| Formula | Space group | Theory | Result | experiment |
|---|---|---|---|---|
| SnGe5Si2 | P3m1 | PW91 | energy of formation 0.1 eV/atom | - |
| SrMnBi2 | I-4m2 | MACE-MPA-0 (machine-learned potential) | volume 30 Å³/atom | SrMnBi2 (I4/mmm): volume = 30.32 Å³/atom (diffraction) |